TiSiC2 in P3m1 | MACE-MPA-0 (machine-learned potential) (remark: without LO-TO splitting) | highest phonon wavenumber at q = 0 (without LO–TO splitting): 752 cm⁻¹
Cd5S2Se2Te in I-4m2, -4.5% uniaxial strain along [001], other dimensions held | GGA-PBEsol (remark: without LO-TO splitting) | highest phonon wavenumber at q = 0 (without LO–TO splitting): 290 cm⁻¹
BiKTl2 in Fm-3m, No. 225 | SevenNet-0 (machine-learned potential) (remark: without LO-TO splitting) | highest phonon wavenumber at q = 0 (without LO–TO splitting): 97 cm⁻¹
ZnO (zinc oxide), -1.5% strain applied along the [11-20] axis | PET-OMat-S+D3(BJ) (machine-learned potential) (remark: without LO-TO splitting) | highest phonon wavenumber at q = 0 (without LO–TO splitting): 533 cm⁻¹; vs experimental value: unstrained ZnO (P63mc): highest zone-centre phonon 551.7 cm⁻¹ (single crystal, 10 K, inelastic neutron scattering)
BiScSTe2 in R3m | LDA (remark: without LO-TO splitting) | highest phonon wavenumber at q = 0 (without LO–TO splitting): 246 cm⁻¹
MoOSe in P213 | SevenNet-l3i5 (machine-learned potential) (remark: without LO-TO splitting) | highest phonon wavenumber at q = 0 (without LO–TO splitting): 303 cm⁻¹
ordered Sc0.5Al0.5N in P3m1, No. 156, pressurized to 20 GPa | r²SCAN (remark: without LO-TO splitting) | highest phonon wavenumber at q = 0 (without LO–TO splitting): 765 cm⁻¹
ordered In0.5Ga0.5P0.5Sb0.5 in P3m1, No. 156, (0001) in-plane biaxial strain of -1.2% | MACE-MPA-0+D3(BJ) (machine-learned potential) (remark: without LO-TO splitting) | highest phonon wavenumber at q = 0 (without LO–TO splitting): 338 cm⁻¹
ordered AlP0.5Sb0.5 in R3m, No. 160, +1% (0001) biaxial strain, out-of-plane dimension fixed | LDA (remark: without LO-TO splitting) | highest phonon wavenumber at q = 0 (without LO–TO splitting): 413 cm⁻¹
h-BN-type magnesium oxide, pressurized to 16 GPa | r²SCAN (remark: without LO-TO splitting) | highest phonon wavenumber at q = 0 (without LO–TO splitting): 626 cm⁻¹; vs experimental value: MgO (rocksalt, Fm-3m) at ambient pressure: highest zone-centre phonon 401 cm⁻¹ (powder, IR absorption)
gamma-indium monoselenide in R3m, No. 160, +2% strain applied along the [0001] axis | PET-OMat-S+D3(BJ) (machine-learned potential) (remark: without LO-TO splitting) | highest phonon wavenumber at q = 0 (without LO–TO splitting): 220 cm⁻¹; vs experimental value: unstrained InSe (gamma (layered), R3m): highest zone-centre phonon 227 cm⁻¹ (Raman)
RuMg in P4/mmm | GGA-PBEsol (remark: without LO-TO splitting) | highest phonon wavenumber at q = 0 (without LO–TO splitting): 299 cm⁻¹
CSi3O8 in Fmm2 | MACE-MPA-0 (machine-learned potential) (remark: without LO-TO splitting) | highest phonon wavenumber at q = 0 (without LO–TO splitting): 1244 cm⁻¹
Se2TeZn3 in P-3m1, No. 164 | PET-OMat-S (machine-learned potential) (remark: without LO-TO splitting) | highest phonon wavenumber at q = 0 (without LO–TO splitting): 158 cm⁻¹
ordered AlAs0.5Sb0.5 in P-4m2, No. 115, keeping the Ga2AsSb lattice | MACE-MPA-0 (machine-learned potential) (remark: without LO-TO splitting) | highest phonon wavenumber at q = 0 (without LO–TO splitting): 306 cm⁻¹
wurtzite aluminum arsenide | GFN1-xTB (tight binding) (remark: without LO-TO splitting) | highest phonon wavenumber at q = 0 (without LO–TO splitting): 343 cm⁻¹; vs experimental value: AlAs (zinc blende, F-43m): highest zone-centre phonon 363 cm⁻¹ (Raman)
O6PbRu2Zr in P4/mmm, No. 123 | GGA-PBEsol (remark: without LO-TO splitting) | highest phonon wavenumber at q = 0 (without LO–TO splitting): 730 cm⁻¹
3C-silicon carbide in F-43m, No. 216, (001) in-plane biaxial strain of +1.5% | MACE-MPA-0 (machine-learned potential) (remark: without LO-TO splitting) | highest phonon wavenumber at q = 0 (without LO–TO splitting): 731 cm⁻¹; vs experimental value: unstrained SiC (3C (zinc blende), F-43m): highest zone-centre phonon 797.5 cm⁻¹ (292 K, FTIR reflectance)
O2Rb2Sn in P212121, No. 19, (001) in-plane biaxial strain of -1.5% | GGA-PBE (remark: without LO-TO splitting) | highest phonon wavenumber at q = 0 (without LO–TO splitting): 572 cm⁻¹
AlBi2LaO6 in R3, No. 146 | PET-OMat-S (machine-learned potential) (remark: without LO-TO splitting) | highest phonon wavenumber at q = 0 (without LO–TO splitting): 600 cm⁻¹
CaF2 in Fm-3m, +0.5% biaxial strain in the (111) plane | LDA (remark: without LO-TO splitting) | highest phonon wavenumber at q = 0 (without LO–TO splitting): 337 cm⁻¹; vs experimental value: unstrained CaF2 (fluorite, Fm-3m): highest zone-centre phonon 323 cm⁻¹ (single crystal, 300 K, Raman spectroscopy)
NbO10PTa2 in Pm, No. 6 | PET-OMat-S (machine-learned potential) (remark: without LO-TO splitting) | highest phonon wavenumber at q = 0 (without LO–TO splitting): 1239 cm⁻¹
Al2AsBi in P-4m2, No. 115 | GGA-PBEsol (remark: without LO-TO splitting) | highest phonon wavenumber at q = 0 (without LO–TO splitting): 340 cm⁻¹
Al2O6SrTi in P4/mmm, No. 123 | GGA-PBEsol (remark: without LO-TO splitting) | highest phonon wavenumber at q = 0 (without LO–TO splitting): 902 cm⁻¹
ordered InP0.5As0.25Sb0.25 in Cm, No. 8 | MACE-MPA-0 (machine-learned potential) (remark: without LO-TO splitting) | highest phonon wavenumber at q = 0 (without LO–TO splitting): 292 cm⁻¹
ordered CdTe0.5Se0.5 in P-4m2, No. 115 | CHGNet 0.3.0 (machine-learned potential) (remark: without LO-TO splitting) | highest phonon wavenumber at q = 0 (without LO–TO splitting): 127 cm⁻¹
BaSb2V in I4/mmm, No. 139 | PET-OMat-S (machine-learned potential) (remark: without LO-TO splitting) | highest phonon wavenumber at q = 0 (without LO–TO splitting): 242 cm⁻¹
BGaN2 in P-6m2, No. 187 | rev-vdW-DF2 (remark: without LO-TO splitting) | highest phonon wavenumber at q = 0 (without LO–TO splitting): 1035 cm⁻¹
ClPZn2 in P-4m2, No. 115 | BLYP (remark: without LO-TO splitting) | highest phonon wavenumber at q = 0 (without LO–TO splitting): 338 cm⁻¹
beta-GaSe in P63/mmc, +1.6% biaxial strain in the (0001) plane, other dimensions held | PBE+D3(BJ) (remark: without LO-TO splitting) | highest phonon wavenumber at q = 0 (without LO–TO splitting): 299 cm⁻¹; vs experimental value: unstrained GaSe (hexagonal layered (beta), P63/mmc): highest zone-centre phonon 306.4 cm⁻¹ (single crystal, Raman scattering)
AlCl3 (aluminum chloride) in C2/m, No. 12, (001) in-plane biaxial strain of +1.5% | PBE+D3(BJ) (remark: without LO-TO splitting) | highest phonon wavenumber at q = 0 (without LO–TO splitting): 430 cm⁻¹
cubic perovskite strontium titanate, +3% strain applied along the [001] axis | GGA-PBEsol (remark: without LO-TO splitting) | highest phonon wavenumber at q = 0 (without LO–TO splitting): 536 cm⁻¹; vs experimental value: unstrained SrTiO3 (cubic perovskite, Pm-3m): highest zone-centre phonon 546.1 cm⁻¹ (single crystal, 300 K, FTIR reflectivity)